Computed values

compound; space group; functional; remark; ΔHf [eV atom⁻¹]; observed
La2SnSi3Sb2; Fmmm; HSE06; -; -0.29; -
Co8SiGe; P4/m; r2SCAN; -; -0.06; -
CsLuSSe; R3m; HSE06; -; -1.91; -
AlB2-type ScB2; P6/mmm; LDA; -; -0.92; formation enthalpy = -307 kJ/mol (298 K, solute-solvent drop calorimetry)
Ca2BN2Cl; R-3m; r2SCAN; -; -1.77; -
HfPdZn2; F-43m; LDA; -; -0.44; -
příbramite (CuSbSe2); -; PBEsol+D3(BJ); doubtful: it includes the strain energy of another functional's geometry; -0.06; formation enthalpy = -98.5 kJ/mol (298 K, EMF)
Ti2Ag2Cu2InAl; P-4m2; r2SCAN; -; -0.10; -
CsK3Cl4; Cmmm; HSE06; -; -2.07; -
Zr4PtZn; Cmmm; r2SCAN; -; -0.49; -
CdInPS; R3m; HSE06; doubtful: it includes the strain energy of another functional's geometry; -0.52; -
CaYCu2Ge2; P-3m1; PBEsol; -; -0.61; -